WC run on ScCu2InO4 (space group P-3m1), (11-20) surface, 6.4 Å film finished: ionization energy = 4.41 eV
MACE-MPA-0 (machine-learned potential) run on cubic trigermanium tetranitride (Ge3N4) (space group I-43d, no. 220) finished: shear modulus (Hill average) = 90.08 GPa, Young's modulus (Hill average) = 231.7 GPa, elastic constant C11 = 253.1 GPa, elastic constant C12 = 143.9 GPa, elastic constant C44 = 126.0 GPa, Poisson's ratio (Hill average) = 0.286; vs experimental value: Ge3N4 (Fd-3m): shear modulus 188 GPa (laser ultrasonics)
GGA-PBEsol run on orthorhombic Al1 As3 Ga5 P3 (space group Pmm2, no. 25), neutral Ga-on-P antisite defect (GaP) (site 1 of 3), 24-atom cell, from the pure elements finished: formation energy = 2.27 eV
PET-MAD-S 1.6 (machine-learned potential) run on Cd2AsCl (space group P3m1), (11-20) surface, 9.0 Å film finished: surface energy = 0.20 J/m2
r2SCAN+rVV10 run on bulk Janus 3R-MoSSe, nanosheet, 5 layers (remark: doubtful) finished: work function = 6.07 eV
WC run on (11-20)-oriented trigonal ordered HgSe0.5Te0.5 surface (space group P3m1, no. 156), 9.1 Å film (remark: doubtful: it includes the strain energy of another functional's geometry) finished: surface energy = 0.11 J/m2
AM05 run on (010)-oriented monoclinic Cd3 S1 Se1 Te1 surface (space group Cm, no. 8), 6.5 Å film finished: electron affinity = 3.80 eV
PBE+D4 run on trigonal Bi4 Sb2 Se1 Te5 (space group P3m1, no. 156), neutral Te-on-Bi antisite defect (TeBi) (site 3 of 4), 36-atom cell, from the pure elements (remark: doubtful: it includes the strain energy of another functional's geometry) finished: formation energy = 1.32 eV
GGA-PBEsol run on orthorhombic As1 Te1 Ti1 (space group Immm, no. 71) finished: formation energy = -0.77 eV/atom
GGA-PBE run on matlockite PbFCl, Pb-site In (InPb), under -1.5% of biaxial strain in the (001) plane, 25% In finished: lattice constant a = 4.081 Å, lattice constant c = 7.519 Å, mean distance from the doped site to its 4 nearest neighbours = 2.404 Å, change in volume per atom = -0.515 %
GGA-PBEsol run on (001)-oriented orthorhombic N5 Sb3 surface (space group Cmcm, no. 63), 10.4 Å film finished: calculated smallest direct gap = 0.339 eV
PET-MAD-S 1.6 (machine-learned potential) run on S1 Se7 Sn2 Ta2, nanosheet finished: energy of mixing from TaSnS4 and TaSnSe4 as such sheets = -2.024 meV/atom